Q: What does GGA-PBEsol give for orthorhombic Ag2 W3 (Fmmm) ((100) biaxial strain, ε = -1.2%)?
A: The density of states N(E) averaged over approximately E$_F$ ± 0.2 eV is 0.543 states/eV per atom, the strain energy per atom is 3.423 meV atom⁻¹ and the direction-averaged in-plane stress σ$_{ip}$ (positive for tension) is -2.835 GPa.

Q: What does HSE give for rhombohedral Bi1 Sb3 Se6 (R3m) (remark: doubtful: the step to a band edge, which was taken from another method's bands, may not hold here)?
A: The theoretical bandgap energy is 0.0 eV.

Task: estimate the GGA-PBE result for monoclinic Ge1 O4 Si1 (C2) (uniaxially strained by -3% along [001]).
Answer: unit-cell parameter a 4.998 Å, lattice parameter b 9.057 Å, lattice parameter c 8.259 Å, theoretical density 2.927 g/cm^3, mean distance to the closest neighbouring atom 1.652 Å and minimum first-shell distance around O 1.612 Å

Q: What does DFT-LDA give for MnS (Cmc21) (+0.75% uniaxial strain along [100])?
A: The magnetic moment is 0.0 μB per atom.

Task: estimate the GGA-PBEsol result for a freestanding sheet of S3 Sb2 Sc2 Te3.
Answer: unit-cell parameter a 3.924 Å, lattice parameter b 7.035 Å, mean distance to the closest neighbouring atom 2.643 Å and thickness between the outermost atoms 7.163 Å

Task: estimate the HSE06@PBE result for rhombohedral O8 Si1 Sn3 (R$\bar{3}$) (+3% biaxial (10$\bar{1}$0) strain at constant perpendicular cell length).
Answer: theoretical bandgap energy 1.4 eV

Q: What does HSE give for monoclinic Bi3 Sb1 Te6 (Pm) (uniaxially strained by -2.4% along [100])?
A: The theoretical bandgap energy is 0.7 eV.

Q: What does PET-OMat-S (machine-learned potential) give for RbBiO3 (Pm-3m) (-1.6% uniaxial strain along [110])?
A: The atomic volume is 16 Å³/atom.

Experiment gives unstrained RbNiCl3 (P63/mmc) a volume of 24.74 Å³/atom (diffraction).
Q: What does GGA-PBE give for RbNiCl3 (P63/mmc) (-2.25% biaxial strain in the (0001) plane)?
A: The atomic volume is 25 Å³/atom.

Task: estimate the GGA-PBEsol result for orthorhombic Cu1 F4 Fe1 (Cmmm) (remark: doubtful).
Answer: density of states N(E) averaged over approximately E$_F$ ± 0.2 eV 0.552 states/eV per atom and spin polarisation in the vicinity of the Fermi level -98.41 %

Q: What does GGA-PBE give for monoclinic Lu4 O4 Se4 Zr1 (C2/m)?
A: The average Zr-site bond length (2 nearest neighbors) is 2.079 Å.

Q: What does GGA-PBE give for Ta2Nb2CuAgAl10 (I4/mmm)?
A: The atomic volume is 16 Å³/atom.